Computed values

Sc₄ZnMgO₈ in R3m by vdW-DF-cx (remark: doubtful: it includes the strain energy of another functional's geometry) -> ΔHf -3.33 eV per atom
TaRhGe in F-43m by MS-PBEl -> calculated min. direct gap 1.550 eV
GaB₂P₃ in P3m1 by PBEsol -> frequency of the lowest Γ-point optical mode (negative values denote imaginary frequencies) 103.2 1/cm
Ni2Co3 in R-3m by rev-vdW-DF2 -> net magnetization 1.22 μB per atom; vs experimental value: Co0.6Ni0.4 (alloy, Fm-3m): saturation moment per atom = 1.33 μB
AuIn₄Sb₅ in R3m by HISS -> electronic density of states near the Fermi level (within about 0.2 eV) 0.312 states/eV per atom
AuGeAs2 in C2/m by r²SCAN+SOC -> electronic density of states near the Fermi level (within about 0.2 eV) 0.309 states/eV per atom, mean carrier speed at the Fermi energy 9.104 10⁵ m/s
L12 Rh₃Nb, under biaxial strain of -2% in the (111) plane by MS0 -> cell volume per atom 13.9 A^3/atom; vs experimental value: unstrained Rh3Nb (Pm-3m): volume = 14.34 Å³/atom (diffraction)
Sn₂Ni₃Cu₃ in Fmmm, under biaxial strain of -3% in the (100) plane by HISS+SOC -> electronic density of states near the Fermi level (within about 0.2 eV) 0.352 states/eV per atom, energy relative to the unstrained structure 4.090 meV/atom, ⟨σ∥⟩ (tension positive) -1.577 GPa
Cd₂Pb₄Se₅Te in P3̄m1, under biaxial strain of -0.75% in the (0001) plane by HSE06 -> frequency of the lowest Γ-point optical mode (negative values denote imaginary frequencies) 25.81 1/cm
AlCuS₂ in P4̄m2, P = 9 GPa by LDA -> cell volume per atom 16.3 A^3/atom; vs experimental value: AlCuS2 (I-42d) at ambient pressure: volume = 18.38 Å³/atom (diffraction)
β-ZnPd in P4/mmm by PBEsol -> ρλ product along [001] 14.34 10⁻¹⁶ Ω m²
TaInSr₂O₆ in C2/m by PBEsol -> cell volume per atom 13.3 A^3/atom; vs experimental value: volume = 13.61 Å³/atom (diffraction)
CdMg₃S₄ in P4̄3m, -0.75% [001] uniaxial strain by PBEsol -> cell volume per atom 23.0 A^3/atom
CuBS2 in I-42d by PBEsol -> ΔHf -0.42 eV per atom
GaIn₄Sb₅ in Imm2, under biaxial strain of +2.4% in the (001) plane by r²SCAN -> energy relative to the unstrained structure 7.444 meV/atom, ⟨σ∥⟩ (tension positive) 1.444 GPa
Nb₂S in P4/nmm, +3% [110] uniaxial strain by PBEsol+DMFT -> calculated band gap Eg 0.00 eV
ZnScS2 in R-3m by r²SCAN -> crystal density 4.130 g/cm^3, ⟨dNN⟩ 2.595 Å, lattice constant a 3.583 Å, cell parameter along the c axis 18.93 Å, average of the 6 shortest interatomic distances from the Zn site 2.589 Å
GaCuRh₂ in Fm3̄m by HSE06 -> electronic density of states near the Fermi level (within about 0.2 eV) 0.472 states/eV per atom, mean carrier speed at the Fermi energy 7.142 10⁵ m/s
AlGaSb₂ in I4̄2d by PBEsol -> cell volume per atom 28.9 A^3/atom
Mg₃O₂Se in Immm by r²SCAN+D3(BJ) -> electron effective mass 0.27 m_e
Al₂CaS₄ in I422 by DD-RSH-CAM -> calculated min. direct gap 5.473 eV; vs experimental value: Al2CaS4 (Fddd): optical gap = 4.83 eV (at 13 K, by optical absorption, on a single crystal)
ZnCd₅S₂Te₄ in P3m1 by r²SCAN+SOC -> calculated band gap Eg 0.36 eV
ScNb2B6 in P6/mmm by HSE06 -> electronic density of states near the Fermi level (within about 0.2 eV) 0.188 states/eV per atom
Sn2Ge3S2Se3 in R3m, -2.25% uniaxial strain along [0001] by LDA -> calculated band gap Eg 0.18 eV